Calculated properties

Within r2SCAN+D3(BJ), 2Ha-tantalum diselenide (applied [1-100]–[0001] shear of +1.12%) is found to have a DOS within ~0.2 eV of EF of 0.782 states/eV per atom, a strain energy of 0.080 meV/atom and a shear stress of 0.102 GPa.
NiCu2SiO4 (space group P2/m) (uniaxial [001] strain of -0.8%) was studied in LAK, where its maximum site-projected spin moment equals 1.648 μB.
Within HSE06, ordered Ba0.5Sr0.5O2 (space group Cmmm) (+1% (100) biaxial strain) is found to have a calculated minimum direct band gap of 4.238 eV.
B2NP (space group P-4m2) (-1.2% (110) biaxial strain) was studied in HSEsol, where its calculated minimum direct band gap equals 1.985 eV.
Within DD-RSH-CAM, HgAg2SiSSe3 (space group Cm) is found to have a calculated band gap of 1.22 eV.
Within HSEsol, scandium niobate (space group Cmc21) is found to have a calculated minimum direct band gap of 4.560 eV. In experiments on ScNbO4 (monoclinic wolframite-type, P2/c), the band gap is 4.8 eV (powder, UV-vis diffuse reflectance).
Within GGA-PBEsol, Sc2AsTe (space group P63/mmc) (-3% biaxial strain in the (0001) plane, other dimensions held) (remark: without LO-TO splitting) is found to have a highest Γ-point phonon frequency of 290 cm⁻¹.
Within B3LYP, Mg2BN2Br (space group C2/c) is found to have a calculated band gap of 5.01 eV.
MgLaPd2Ga (space group I-4m2) was studied in rev-vdW-DF2, where its calculated band gap equals 0.00 eV.
the Nb-Pt-Zn compound NbPtZn (space group P-6m2) was studied in PBEsol+DMFT, where its largest persistent d-electron local moment in the paramagnet equals 0.080 μB, its largest unscreened (instantaneous) d-shell local moment equals 1.761 μB and its quasiparticle mass renormalization equals 1.090.
Within HISS+SOC, CoPtSi4 (cobalt platinum silicide) (space group P4/mmm) is found to have a DOS within ~0.2 eV of EF of 0.195 states/eV per atom.
the Sc-Fe compound ScFe (space group Pm-3m) was studied in r²SCAN (remark: without LO-TO splitting), where its highest Γ-point phonon frequency equals 213 cm⁻¹.
Within GGA-PBEsol, Cu2Si (copper silicide) (space group Immm) is found to have a ΔE (vs. P-62m phase) of -9.43 meV/atom, an isotropic Poisson ratio (VRH) of 0.349, a polycrystalline P-wave velocity of 5.543 km s⁻¹, a transverse sound velocity vt of the polycrystalline aggregate of 2.667 km s⁻¹ and a θD^el of 391.4 K.
Within MS-PBEl, the Mn-Co-Ni-Zn compound MnCoNiZn (space group F-43m) is found to have a DOS within ~0.2 eV of EF of 0.599 states/eV per atom, an average Fermi velocity of 2.877 10⁵ m/s, a degree of spin polarisation around EF of 9.45 % and a maximum site-projected spin moment of 3.196 μB.
ordered BaHf0.5Zr0.5N2 (space group I-4) was studied in OFR2, where its ΔHf equals -1.49 eV atom⁻¹.
TiMg2GeO6 (space group C2/m) was studied in r²SCAN, where its cell volume per atom equals 9.4 Å³/atom.